With MACE-MPA-0 (machine-learned potential), we obtain for orthorhombic Cu1 Ru2 W1 [#63] a bulk modulus of 284 GPa.
Calculations on rhombohedral Au1 Ni1 Y1 Zn1 [#160] with vdW-DF-C09 yield a formation energy of -0.5 eV per atom.
With GGA-PBEsol, we obtain for Li2Ga [Cmcm] (+2% uniaxial strain along [010], other dimensions held) a lowest optical phonon at the zone centre (negative if imaginary) of 74.25 cm⁻¹.
Calculations on Al1 Sb1 with MS-PBEl yield a volume of 30 Å³ per atom. In the lab, it shows a volume of 28.86 Å³/atom (diffraction).
With PET-OMAD-S (machine-learned potential), we obtain for monoclinic Cd1 S1 Se2 Te1 Zn3 [#8] a bulk modulus of 56 GPa.
With DFT-LDA, we obtain for cubic Te1 Zr3 [#221] a volume of 21 Å³ per atom.
Calculations on monoclinic ordered Sr0.5Ca0.5Hg2 [#8] with HSE yield a density of states within about 0.4 eV of the Fermi level of 0.470 states/eV per atom.
With LAK, we obtain for orthorhombic Hf1 O1 Zr2 [#65] a formation energy of -1.5 eV per atom.
With GLLB-SC, we obtain for SnS2 [Pbca] a calculated smallest direct gap of 0.970 eV. In experiments on SnS2 (P-3m1), the smallest direct gap is 2.88 eV (optical measurement).
Calculations on chalcopyrite AgInTe2 with PET-OMAD-S (machine-learned potential) yield a shear modulus (Hill average) of 16.17 GPa, a Young's modulus (Hill average) of 42.75 GPa, an elastic constant C11 of 53.11 GPa, an elastic constant C12 of 33.37 GPa, an elastic constant C13 of 33.27 GPa and an elastic constant C33 of 53.77 GPa.
With r²SCAN, we obtain for SrPtAuIn [R3m] a resistivity from phonons at 300 K (in the basal plane) of 12.23 μΩ cm, a resistivity from phonons at 300 K (along c) of 53.84 μΩ cm, an electron-phonon coupling constant λ of 0.462 and an electrons' mean free path at 300 K of 8.493 nm.
With AM05, we obtain for tetragonal Ba2 Hf1 O6 Zr1 [#123] a calculated band gap of 3.3 eV.
With HSE06+D3(BJ), we obtain for monoclinic Re3 S5 Te1 [#8] a volume of 17 Å³ per atom.
Calculations on tetragonal Ag1 Cu1 Zr2 [#99] with GGA-PBEsol (remark: without LO-TO splitting) yield a highest zone-center phonon frequency of 219 cm⁻¹.
With GGA-PBEsol, we obtain for tetragonal Fe2 Ge2 Y1 [#139] (remark: doubtful) a lattice constant c of 9.994 Å. In the lab, Fe2 Ge2 Y1 (I4/mmm) shows a = 3.968, c = 10.463 Å (ThCr2Si2-type tetragonal, X-ray powder diffraction refinement).
Calculations on VMo2S5Se [P3m1] (on the lattice of WMo2S5Se) with rVV10 yield a net magnetic moment of 0.1 μB per atom.
With GGA-PBEsol, we obtain for tetragonal KNbO3 (ε = -4.5% along [001], all other strain components zero) (remark: doubtful: two programs disagree under PBEsol) a lowest optical phonon at the zone centre (negative if imaginary) of -195.1 cm⁻¹.
With vdW-DF3-opt1, we obtain for BeO [F-43m] (at 4 GPa) a calculated band gap of 7.0 eV. Measurements on BeO (P63mc) at ambient pressure find a band gap of 10.59 eV (ground-state structure, not zinc-blende).
With HSE, we obtain for MgCd3S4 [I-42m] a formation energy of -1.0 eV per atom.
With HSEsol, we obtain for tetragonal Cu4 In2 Sc1 Ti1 [#123] (remark: without LO-TO splitting) a highest zone-center phonon frequency of 258 cm⁻¹.
With HSE, we obtain for kesterite Ag2ZnSiS4 a hole mass (harmonic mean over directions) of 0.916 m_e.
With HSE, we obtain for tetragonal Ge1 Hf1 O4 [#141] a calculated smallest direct gap of 6.256 eV.
With CAM-B3LYP+SOC, we obtain for tetragonal Ag1 Cs1 Po1 [#129] a volume of 40 Å³ per atom.
With r²SCAN, we obtain for orthorhombic Bi1 In4 P1 Sb2 [#38] a formation energy of -0.2 eV per atom.
With HSE, we obtain for tetragonal Ca1 Cd1 O2 [#123] a lattice constant a of 3.360 Å, a lattice constant c of 4.735 Å, a density of 5.732 g/cm³ and a mean distance to the nearest neighbour of 2.367 Å.
With r²SCAN, we obtain for NbCr2 [Fd-3m] (on the lattice of VCr2) a net magnetic moment of 0.0 μB per atom.
With r²SCAN, we obtain for EuGe2-type BaSi2 (+1.2% uniaxial strain parallel to [0001]) a lowest optical phonon at the zone centre (negative if imaginary) of 135.3 cm⁻¹.
Calculations on YPtAuAg [I-4m2] (+1% uniaxial strain along [001]) with r²SCAN (remark: without LO-TO splitting) yield a highest zone-center phonon frequency of 187 cm⁻¹.
With r2SCAN+D3(BJ), we obtain for trigonal Hf3 S1 Se3 Te2 [#156] a lowest optical phonon at the zone centre (negative if imaginary) of 16.49 cm⁻¹.
With HSEsol+SOC, we obtain for TaRu5 [P4/mmm] (on the lattice of TaCu5) a density of states within about 0.2 eV of the Fermi level of 0.741 states/eV per atom.
Calculations on trigonal S2 Te2 Ti1 W1 [#156] with vdW-DF2 yield a formation energy of -0.6 eV per atom.
Calculations on tetragonal Ba1 Se2 Te1 [#99] ((001) biaxial strain, ε = -1%) with PET-OMAD-S (machine-learned potential) yield an energy relative to the unstrained cell of 2.250 meV/atom and a mean in-plane stress, positive in tension of -1.263 GPa.